Simulation summary

Ti3Cr3Al2C4 in P3m1, Nb substituting for Ti (site 3 of 3), x_Nb = 16.7% by DFT (r2SCAN) => mean density of states in a window of roughly ±0.4 eV centred on EF 0.412 states/eV per atom, spin polarization around the Fermi energy 28.69 %, total magnetization of the cell 10.88 μB, highest spin moment of any atom 2.251 μB
(0 0 1) Nb3N5 surface in Cmcm, 10.3 Å thick film by DFT (LDA) (remark: doubtful: it includes the strain energy of another functional's geometry) => E_surf 1.88 J m⁻²
(1 0 0) GaB2N3 surface in Imm2, 8.2 Å thick film by DFT (PBEsol) => electron affinity χ 3.71 eV
Zn2SSe in P63mc, (10-10) surface, 10.3 Å film by PBEsol+D3(BJ) (remark: doubtful: it includes the strain energy of another functional's geometry) => E_surf 0.73 J m⁻²
(1 1 0) Ti surface in Fm-3m, 14.3 Å thick film by DFT (r2SCAN) => E_surf 2.01 J m⁻²; vs measured: Ti (phase not stated): mean surface energy = 1.69 J/m² (at the melting point)
(11-20) HfMoN2 surface in P-6m2, 8.9 Å thick film by DFT (PBE) (remark: doubtful: it includes the strain energy of another functional's geometry) => E_surf 1.36 J m⁻²
Hg2ZnSeTe2 in I-4m2 by Stillinger-Weber (force field) => atomic volume 30.0 Å3/atom
(1 1 0) AuIn2 surface in Fm-3m, 4.7 Å thick film by DFT (PBE) => calculated band gap 0.00 eV; vs measured: bulk AuIn2 (Fm-3m): band gap = 0 eV (a metal, no gap)
Sc2Hf2CuAg3 in I4mm by DFT (PBEsol) => mean density of states in a window of roughly ±0.4 eV centred on EF 1.047 states/eV per atom, mixing energy relative to ScHfCu2 and ScHfAg2 in the P4/mmm structure 14.65 meV/atom
NaBiF4 in R-3m, Zn substituting for Bi, 1 in every 4 substituted by DFT (r2SCAN) => substitutional energy 2.14 eV
B2NP in R3m, (11-20) surface, 7.3 Å film by hybrid DFT (HSE06) => calculated band gap 1.08 eV
3R graphite (C), neutral vacancy, -0.75% biaxial (0001) strain, 32-atom supercell, elemental reference states by vdW-DF-cx (remark: doubtful: it includes the strain energy of another functional's geometry) => defect formation energy 7.85 eV; vs measured: C (graphite, P63/mmc): vacancy formation energy = 7 eV